[PET-OMAD-S (machine-learned potential)] intermetallic HfZrZnGa (space group I-4m2): lowest ω_opt(Γ) (< 0 if imaginary) = 125.9 1/cm
[DFT-LDA] Ti3Mo3Ge2Si (space group P-62m) (remark: without LO-TO splitting): ω_max(Γ) = 466 1/cm
[HSE] BaMgAsBr (space group P4/nmm): elastic constant C13 = 21.80 GPa, elastic constant C33 = 46.40 GPa, elastic constant C44 = 12.70 GPa, Hill-averaged Poisson ratio = 0.287, polycrystalline longitudinal sound velocity = 3.522 km/s, polycrystalline shear wave velocity = 1.925 km/s
[PET-OMat-S (machine-learned potential)] Sc2MoZn5 (space group I4mm): isotropic shear modulus μ (Hill approximation) = 34.59 GPa, E_Hill = 92.22 GPa, elastic constant C11 = 110.9 GPa, elastic constant C12 = 87.60 GPa, elastic constant C13 = 76.88 GPa, elastic constant C33 = 123.5 GPa
[WC] Sn4CO (space group P2/m): density of electronic states g(E) within roughly 0.2 eV on either side of the Fermi level = 0.307 states/eV per atom
[PET-OMAD-S (machine-learned potential)] intermetallic Au3Cu (space group I4/mmm), (100) in-plane biaxial strain of -2.4%: energy relative to the unstrained structure = 5.035 meV per atom, average in-plane stress (tensile positive) = -2.246 GPa
[r²SCAN] BaY2S3 (barium yttrium sulfide) (space group P-3m1): density = 4.706 g/cm3, nearest-neighbor distance averaged over all atoms = 2.840 angstrom, lattice parameter a = 4.029 angstrom, c lattice constant = 10.32 angstrom, ⟨dNN⟩ (Ba site, 6-fold coordination) = 3.126 angstrom
[r2SCAN+SOC] Sr4NiPtCu2P4 (space group Imm2), (001) in-plane biaxial strain of +2% (remark: doubtful): density of electronic states g(E) within roughly 0.4 eV on either side of the Fermi level = 0.306 states/eV per atom
[PET-OMat-S (machine-learned potential)] VGeAs (space group I4mm), at the lattice parameters of NbGeAs: lowest ω_opt(Γ) (< 0 if imaginary) = 123.2 1/cm
[GGA-PBEsol] Ti3Cd (space group P63/mmc): volume per atom = 17.2 Å^3/atom
[RS-DDH] Na3LiSr2O4 (sodium lithium strontium oxide) (space group Cm), (100) in-plane biaxial strain of +2%: calculated Eg = 5.62 eV
[GGA-PBEsol] intermetallic Y2CuZn (space group P4/mmm): elastic constant C13 = 53.67 GPa, elastic constant C33 = 104.8 GPa, elastic constant C44 = 41.13 GPa, Hill-averaged Poisson ratio = 0.288, polycrystalline longitudinal sound velocity = 4.428 km/s, polycrystalline shear wave velocity = 2.418 km/s
[GGA-PBEsol] TiSi2C3 (space group P3m1): hole conductivity effective mass (directional harmonic mean) = 0.745 m0, isotropic shear modulus μ (Hill approximation) = 80.45 GPa, E_Hill = 212.8 GPa, elastic constant C11 = 391.2 GPa, elastic constant C12 = 114.2 GPa
[GW (G0W0@r2SCAN)] bct silicon (space group I4/mmm), at p = 6 GPa: calculated Eg = 0.61 eV [expt.: Si (crystalline, Fd-3m) at ambient pressure: band gap = 1.1 eV]
[r²SCAN] In3GaP3As (space group Cm), (001) in-plane biaxial strain of -1.2%: energy relative to the unstrained structure = 2.704 meV per atom, average in-plane stress (tensile positive) = -1.464 GPa
[AM05] intermetallic Hf2ZrRh6Ga3 (space group Immm): density of electronic states g(E) within roughly 0.4 eV on either side of the Fermi level = 0.310 states/eV per atom
[SOGGA] KCuO (potassium copper oxide) (space group I4/mmm), (001) in-plane biaxial strain of +3% (remark: without LO-TO splitting): ω_max(Γ) = 589 1/cm
[GGA-PBEsol] RbScO2 (rubidium scandium oxide) (space group P6_3/mmc), at p = 3 GPa: volume per atom = 13.9 Å^3/atom [expt.: RbScO2 (P63/mmc) at ambient pressure: volume = 14.63 Å³/atom (diffraction)]
[HISS] intermetallic PtNi3 (space group R-3m), [1-100]–[0001] shear strain: +1.5% (remark: doubtful: the cell isn't fully relaxed): net magnetic moment μ = 0.83 μB/atom [expt.: unstrained Ni0.75Pt0.25 (alloy): saturation moment per atom = 0.44 μB]
[GFN1-xTB (tight binding)] ordered Ge0.4Sn0.6 (space group R3m) (remark: without LO-TO splitting): ω_max(Γ) = 238 1/cm
[GGA-PBEsol] Pd3Ag2AuO6 (palladium silver gold oxide) (space group P2/m): density of electronic states g(E) within roughly 0.4 eV on either side of the Fermi level = 0.355 states/eV per atom, isotropic shear modulus μ (Hill approximation) = 23.88 GPa, E_Hill = 67.87 GPa, max. Γ phonon freq. (computed cell) = 602.2 1/cm, energy of mixing ΔE_mix (reference states: PdAgO2 and PdAuO2, both in space group Pmmm) = -18.84 meV per atom, Hill-averaged Poisson ratio = 0.421
[DFT-LDA] YAlN2 (yttrium aluminum nitride) (space group P3m1), uniaxial [1-100] strain of +3%: calculated Eg = 1.78 eV
[WC] NaCuAl2O4 (sodium copper aluminum oxide) (space group R-3m), 1:1 superlattice: optical reflectivity at a wavelength of 589 nm = 13.37 %, n(589 nm) = 2.152, optical extinction coefficient at a wavelength of 589 nm = 0.034, n(193 nm) = 1.925, optical extinction coefficient at a wavelength of 193 nm = 0.428
[PET-MAD-S 1.6 (machine-learned potential)] ZrGeO4 (zirconium germanate) (space group I4_1/a), (001) in-plane biaxial strain of +1.5% (remark: without LO-TO splitting): ω_max(Γ) = 760 1/cm [expt.: unstrained ZrGeO4 (I41/a): highest zone-centre phonon = 802 cm⁻¹ (powder, Raman spectroscopy)]
[GGA-PBEsol] Sr4SiGeO8 (space group F222), +2.25% shear strain between [100] and [001]: lowest ω_opt(Γ) (< 0 if imaginary) = 69.52 1/cm
[DD-r2SCANH] Fr2KH3 (francium potassium hydride) (space group I4/mmm): calculated Eg = 4.48 eV
[GGA-PBEsol] Ba2AuSi (barium gold silicide) (space group R3m): formation enthalpy = -0.54 eV per atom
[rigid-ion Morse (force field)] ordered Sr0.75Ca0.25O (space group Pm-3m), uniaxial [001] strain of +0.5%: energy relative to the unstrained structure = 0.218 meV per atom, uniaxial stress (tension positive) = 0.855 GPa
[r²SCAN] intermetallic WPt8 (space group I4/mmm): lattice parameter a = 8.383 angstrom, c lattice constant = 3.913 angstrom, density = 21.07 g/cm3, nearest-neighbor distance averaged over all atoms = 2.725 angstrom
[MACE-MPA-0 (machine-learned potential)] intermetallic TiNbAl (space group P6_3/mmc), [11-20]–[1-100] shear strain: +3.6% (remark: without LO-TO splitting): ω_max(Γ) = 353 1/cm
[MACE-MPA-0 (machine-learned potential)] intermetallic YAg2Al3 (space group P6/mmm): bulk modulus B0 = 97 GPa
[BLYP] ordered InP0.2Sb0.8 (space group R3m), +3% biaxial strain parallel to (0001), zero out-of-plane strain: density of electronic states g(E) within roughly 0.2 eV on either side of the Fermi level = 0.098 states/eV per atom, energy relative to the unstrained structure = 14.86 meV per atom, average in-plane stress (tensile positive) = 1.968 GPa